Simulation summary

When RbSnBr3 (Pnma) is calculated with r²SCAN+rVV10, the cell volume per atom is 35.7 Å^3/atom. We ran r²SCAN with spin-orbit coupling on TlSbTe2 (R-3m) and found that its signed inversion gap at the r2SCAN level (positive if normal, negative if inverted) is -0.05 eV. When Ca3SnS4 (Pm-3m) is calculated with r²SCAN+rVV10 (remark: or more), the vertical energy spacing from the valence band edge to the next band below is 3.00 eV and the minimum VB1–VB2 splitting over states near the VBM is 3.00 eV. When LaPtSb (P63mc) is calculated with DFT (r2SCAN), the E_f is -1.34 eV atom⁻¹. When PbSe2 (I4/mcm) is calculated with rev-vdW-DF2, the cell volume per atom is 27.1 Å^3/atom. We ran hybrid DFT (HSE06) on NaZr2N3 (Immm) and found that its theoretical lowest direct bandgap is 2.01 eV. We ran DFT (r2SCAN) on Y2C electride (R-3m) and found that its largest atomic magnetic moment is 0.03 μ_B, its saturation magnetization is 0.05 T and its magnitude of the spin polarisation of the Fermi-level density of states is 5 %. We ran DFT (r2SCAN) on LiCu2S2 (P-4m2) and found that its magnetic moment per atom is 0.00 Bohr magnetons per atom. When Li2Be2Se3 (R-3m) is calculated with HSE06+D3, the cell volume per atom is 17.4 Å^3/atom. We ran r²SCAN+rVV10 on NaBeF3 (P-1) and found that its magnetic moment per atom is 0.00 Bohr magnetons per atom. When CaZn2P2 (P-3m1) is calculated with r²SCAN+rVV10, the low-frequency dielectric constant is 17.0. We ran r²SCAN with independent particles and HSE06's gap on Ti2O3(TeO3) (P31m) and found that its independent-particle electronic dielectric constant is 5.04, its Abbe value is 19.1, its spread of the absorption onset energy E_onset between polarisations is 0.33 eV, its theoretical maximum solar cell efficiency for a film 500 nm thick is 1.1 % and its optical absorption coefficient α at 589 nm is 0.00 per μm. When LiAlCl4 (I-4) is calculated with r²SCAN+rVV10, the low-frequency dielectric constant is 3.8. We ran r²SCAN+rVV10 on AgScS2 (C2221) (remark: without LO-TO splitting) and found that its highest phonon wavenumber at q = 0 (without LO–TO splitting) is 381 cm⁻¹. When CsTaMoO6 (Imma) (no spin) is calculated with DFT (r2SCAN), the crystallographic density Dx is 6.00 g/cm3 and the atomisation energy per atom is 6.07 eV atom⁻¹. When LuOCl (Pmmn) (temperature: 300) is calculated with Boltzmann equation in PET-MAD, on a structure that the potential relaxed and DFT didn't, the mean relative phonon linewidth at 300 K (BTE, machine-learning potential) is 15.9 %. We ran DFT (r2SCAN) on Ti6Si2B (P-62m) and found that its cell volume per atom is 14.6 Å^3/atom. In the lab, Ti6Si2B (P-62m) shows a volume of 14.86 Å³/atom (diffraction). We ran DFT (r2SCAN) on MgPd4Al3 (Im-3m) and found that its solar absorptivity of a planar surface is 24 %, its plasmonic figure of merit −ε′/ε″ at 633 nm is 3.62, its 633 nm reflectivity is 85 %, its daylight transmittance at a film thickness of 10 nm is 67 % and its difference in %R between polarizations (λ = 633 nm) is 0 points. When NaAlGeO4 (I-4) is calculated with DFT (r2SCAN) (remark: without LO-TO splitting), the highest phonon wavenumber at q = 0 (without LO–TO splitting) is 889 cm⁻¹. When SCl (Aea2) is calculated with r²SCAN+rVV10, the theoretical Eg is 2.70 eV. When LaTeBr (Pmmn) is calculated with hybrid DFT (HSE06), the theoretical Eg is 2.66 eV. When La4Zn3Sb8 (P-42m) is calculated with r²SCAN+rVV10, the theoretical Eg is 0.00 eV. We ran DFT (r2SCAN) on KPtTl (P21/m) (no spin) and found that its E_f is -0.26 eV atom⁻¹. We ran r²SCAN+rVV10 on BaAl2Se4 (P4/nbm) and found that its cell volume per atom is 28.5 Å^3/atom. When Li2SrSnS4 (I-42m) is calculated with DFT (r2SCAN), the cell volume per atom is 22.4 Å^3/atom. As measured, Li2SrSnS4 (I-42m) has a volume of 21.94 Å³/atom (296 K, diffraction). When NbSe4 (C2/c) is calculated with DFT (r2SCAN), the crystallographic density Dx is 5.21 g/cm3, the formation energy with respect to competing phases is 44 meV atom⁻¹, the atomisation energy per atom is 3.91 eV atom⁻¹ and the total DOS at the Fermi energy is 0.24 per eV per atom. When Bi2InSe4I (R3m) is calculated with hybrid DFT (HSE06), the theoretical lowest direct bandgap is 1.55 eV. We ran optB86b-vdW on Sr(OH)2 (Pnma) and found that its E_f is -1.94 eV atom⁻¹. Measurements on it find a formation enthalpy of -959 kJ/mol (298 K). When RbClO4 (F-43m) is calculated with hybrid DFT (HSE06), the E_f is -0.61 eV atom⁻¹. Experimentally, RbClO4 (Pnma) has a formation enthalpy of -437.2 kJ/mol (298.15 K, evaluated thermochemical table). We ran r²SCAN+rVV10 on CsSnBr2Cl (P21/c) and found that its magnetic moment per atom is 0.00 Bohr magnetons per atom. When Zr4C2S3 (R3m) is calculated with DFT (r2SCAN), the optical transmission window width above the lowest-energy plasmon is 0.21 eV, the width of the spectral range with hyperbolic behavior is 0.30 eV, the chroma is 5, the lightness in CIE L*a*b* colour space is 68, the a* is 5 and the CIELAB yellow-blue coordinate b* is -2. When Cd2AsCl2 (C2/m) is calculated with the Wannier-Mott model (on r²SCAN's masses and permittivity), the Wannier exciton Bohr radius aX is 9.7 Å and the excitonic binding energy EB from the Mott–Wannier model is 0.143 eV.